With revPBE, we obtain for hafnium palladium silicide (HfPdSi) in Pnma, #62 a calculated VBM–CBM gap of 0.0 eV. Experiment gives bulk MgSiN2 (Pna21) a band gap of 5.6 eV (X-ray emission and absorption). Calculations on an orthorhombic MgSiN2(100) slab (8.0-Å-thick slab) with DFT-PBE yield a calculated VBM–CBM gap of 2.1 eV. Calculations on the (11-20) surface of LiScTe2 in R3m (6.9 Å film) with DFT-HSE06 yield a calculated VBM–CBM gap of 2.0 eV. Calculations on PbCaZrTiO6 in I-4 with PBE0 yield a calculated VBM–CBM gap of 4.6 eV. Calculations on Pb4HfZrTi2O12 in Imm2, #44 with PBE0 yield a calculated VBM–CBM gap of 4.1 eV. In experiments on Si0.5Ge0.5 (alloy, amorphous), the optical gap is 1.45 eV (film, hydrogenated a-Si,Ge:H, about 50 at.% Ge, glow discharge, Tauc plot). With HSE06@PBE, we obtain for wurtzite Si0.5Ge0.5 a calculated VBM–CBM gap of 1.0 eV. Calculations on the (100) surface of alpha-TiO in C2/m (7.9 Å film) with WC yield a calculated VBM–CBM gap of 0.0 eV. In the lab, MoSSe (P3m1) shows a band gap of 1.96 eV (film, 1 layer, 13 K, scanning tunnelling spectroscopy). With HSE06@PBE, we obtain for MoSSe in Pm, #6 a calculated VBM–CBM gap of 1.1 eV.